Compound; Space group; Case; measured; Theory; Remark; Calculated band gap [eV]
Ir3Rh; -; slab cut parallel to the (111) plane, thickness ≈ 9 Å, Fe substituted for the outermost Rh; -; DFT-HSE06; -; 0.00
Cr3CoTe8; C2/m; -; -; DFT-r2SCAN; -; 0.00
ScAuCuGa; F-43m; (110) surface, 8.9 Å film; -; r2SCAN+SOC; -; 0.00
Ta5NbW6 (001); Immm; 20.4 Å slab; -; MS-PBEl; -; 0.00
Al5P2Sb3; R3m; -; -; DFT-HSE06; -; 1.01
Hg2ZnSTe2; I-4m2; -; -; DFT (LDA); -; 0.00
Ti4Co; I4/m; -; -; HISS; -; 0.00
Ga5P3As2 (100); Imm2; 3.9 Å slab; bulk GaAs0.4P0.6 (alloy, F-43m): band gap 2.1 eV (300 K); DFT-PBEsol; -; 1.69
Sr2CoPtO6; -; slab cut parallel to the (100) plane, thickness ≈ 8 Å; -; DFT (LDA); -; 0.00
CdSnAsSb; Cc; -; -; DFT-PBEsol; -; 0.00
K2VCl3F (010); Immm; 9.8 Å slab; -; DFT-HSE06; not the ground state; 3.02
RuPtNi2 (110); P4/mmm; 9.3 Å slab; -; WC; -; 0.00